formula  space group  system  theory  remark  calculated electronic band gap [eV]  lab value
Mg3Y3RhPd2  P-62m  (10-10) surface, 19.0 Å film  HSE06 hybrid DFT  -  0.0  -
Sc3HfC2S2  P3m1  (11-20) surface, 6.8 Å film  HSE06 hybrid DFT  -  0.0  -
RuPd2NiGe2  P42/nmc  (100) surface, 5.5 Å film  HSE06 hybrid DFT  -  0.0  -
scheelite gadolinium orthoniobate  -  (101) facet, 9.4 Å film  HISS  doubtful: the cells may differ in a second way, such as a distortion that only some of them made, so their differences needn't come from the stated change  5.9  GdNbO4 (C2/c): optical gap = 4.93 eV (from a fit that allows for excitons, at an unstated temperature, by diffuse reflectance, on a powder)
Zn₄IrSc₅  No. 123  (101) facet, 12.8 Å film  HSE06 hybrid DFT  -  0.0  -
ScCo2BSi  I4mm  (100) surface, 7.2 Å film  vdW-DF2  -  0.0  -
Ni₇Ti₅  No. 164  (101̄0) facet, 4.1 Å film  HISS  -  0.0  -
In₈Co  No. 189  -  HSE06 hybrid DFT  -  0.0  -
Cu₃Ag₂  No. 123  (100) facet, 9.8 Å film  r2SCAN meta-GGA  -  0.0  -
Tl2HgSe2  Pbam  (010) surface, 11.4 Å film  r2SCAN meta-GGA  -  1.3  -
Sn₂PdCo  No. 164  (101̄0) facet, 13.6 Å film  r2SCAN meta-GGA  -  0.0  -
RbAgH2Br4  I222  (010) surface, 12.1 Å film  DFT-LDA  -  3.1  -
Ag₂CaBa₂S₄  No. 12  -  SOGGA  -  1.3  -
CaOBr  No. 12  two-dimensional structure, 2 layers  r2SCAN+D3(BJ)  -  3.4  -
Fe6IrAl  C2/m  -  TM  -  0.0  -
NiIr₂  -  thin film exposing the (001) face, about 12 Å thick ({110} on the underlying cubic axes)  mBEEF  -  0.0  -
Co5Ni2  -  (001) film, about 11 Å thick ({210} on the underlying cubic axes), with Ru for the outermost Co  HISS  -  0.0  -
Al₂CaTe₄  No. 97  (100) facet, 8.0 Å film  sX-LDA  -  2.3  -
Zn₂Ag₂La  -  thin film exposing the (100) face, about 8 Å thick (on the ordered crystal's own axes), with Au for the outermost Ag  HISS  -  0.0  -
Cs₅H₄Br  No. 12  (110) facet, 13.0 Å film  HSE06 hybrid DFT  -  2.9  -
Al₈CuRu₃  No. 71  (010) facet, 4.2 Å film  HSE06 hybrid DFT  -  0.0  -
Ga₄Ca  No. 12  (010) facet, 6.1 Å film  r2SCAN+SOC  -  0.0  -
K2Pd3Te4  Fmmm  -  HISS  -  0.9  -
Ag₃AsSe₄  No. 31  -  GW (G0W0@r2SCAN)  -  0.8  -
In₅P₂As₂Sb  No. 8  (010) facet, 8.6 Å film  HISS  -  1.9  -
CuAuBa₂  -  thin film exposing the (112̄0) face, about 9 Å thick, with Hg for the outermost Au  N12-SX  -  0.0  -
La₂BaSe₃  No. 164  (101̄0) facet, 3.8 Å film  AM05  -  0.0  -
Cd₅OS₄  No. 119  (100) facet, 6.1 Å film  HSE06 hybrid DFT  doubtful: the cells may differ in a second way, such as a distortion that only some of them made, so their differences needn't come from the stated change  2.0  -
Al₂Rb₂As₂O  No. 2  -  CAM-B3LYP  -  5.2  -
W₃Ta  -  thin film exposing the (010) face, about 9 Å thick ({110} on the underlying cubic axes), with Mo for the outermost Ta  r2SCAN meta-GGA  -  0.0  -
Zr₂PbBaO₆  No. 225  -  GW (G0W0@HSE06)  -  4.0  -
MgTiIrAl  F-43m  (110) surface, 13.1 Å film  v2-sregTM  -  0.0  -